Simulation summary

formula & symmetry & system & method & remark & result & experimental value \\
\hline
NiMn2O3 & P-3m1, no. 164 & neutral vacancy on the Mn sublattice (V_{Mn}), 48-atom supercell, elemental reference states & r²SCAN+rVV10 & doubtful: it includes the strain energy of another functional's geometry & defect formation energy 2.4 eV & - \\
ordered In0.75Al0.25Te & Cmcm, no. 63 & - & LDA & - & calculated band gap Eg 0.2 eV & - \\
Au2Na & I4_1/amd, no. 141 & neutral Au on the Na site (Au_{Na}), 24-atom simulation cell, -0.5% equibiaxial strain parallel to (001) & revPBE & - & density of states within about 0.4 eV of the Fermi energy 0.264 states/eV per atom & - \\
Hf2GeSi3N8 & Cm, no. 8 & - & PBEsol & - & average distance between Ge and its 4 nearest neighbours 1.985 Å; average distance between Hf and its 4 nearest neighbours 2.070 Å & - \\
Al2YLaO6 & R32, no. 155 & substitutional Ba on the La site (Ba_{La}), 1 out of 4 & PBE & doubtful & net spin magnetic moment per cell 0.121 Bohr magnetons; largest atomic spin magnetic moment 0.010 Bohr magnetons & - \\
rhombohedral sodium metaniobate & R3c, no. 161 & - & PET-OMat-S (machine-learned potential) & - & cell volume per atom 13 Å3/atom & volume = 11.93 Å³/atom (84 K, diffraction) \\
ordered Hf0.8Zr0.2N & Immm, no. 71 & (0 1 0) facet, slab thickness = 6.8 Å & PBE & - & surface formation energy 1.4 J m⁻² & - \\
ZrHfSr2O6 & I4/m, no. 87 & (1 0 0) facet, slab thickness = 8.6 Å & PW91 & doubtful: it includes the strain energy of another functional's geometry & surface formation energy 1.3 J m⁻² & - \\
CuNi & - & thin (001)-oriented layer, ~8 Å thick ({311} of the parent cubic lattice), outermost Cu replaced by Ag & LDA & - & electron work function 4.7 eV & - \\
Al2NP & P3m1, no. 156 & (11-20) facet, slab thickness = 10.5 Å & PBEsol & doubtful: it includes the strain energy of another functional's geometry & surface formation energy 0.3 J m⁻² & - \\
ordered Sc0.5Al0.5N & R3m, no. 160 & neutral vacancy on the Sc sublattice (V_{Sc}), supercell of 28 atoms & r2SCAN & - & net spin magnetic moment per cell 3 Bohr magnetons; largest atomic spin magnetic moment 0.559 Bohr magnetons & - \\
fcc metallic silver & - & (1 1 1) facet, slab thickness = 7.0 Å & PBE & - & electron work function 4.5 eV & work function = 4.5 eV (single crystal, (111) face, 298 K, UPS secondary electron cutoff) \\
RbCsGe2Cl6 & Pm, no. 6 & - & PBEsol & - & excess enthalpy over a mechanical mixture of P21/m RbGeCl3 and P21/m CsGeCl3 1.876 meV/atom & - \\
ordered Sb2Se1.5Te1.5 & Cm, no. 8 & 2D sheet, 1 ML & HSE06@PBE & doubtful & IP 5.3 eV & - \\
GePbCSn & P3m1, no. 156 & (11-20) facet, slab thickness = 8.1 Å & PBEsol & - & surface formation energy 0.5 J m⁻² & - \\
Ti2LaKO6 & P4/mmm, no. 123 & neutral vacancy on the La sublattice (V_{La}), 40-atom supercell, elemental reference states & r2SCAN & doubtful: it includes the strain energy of another functional's geometry & defect formation energy 13.9 eV & - \\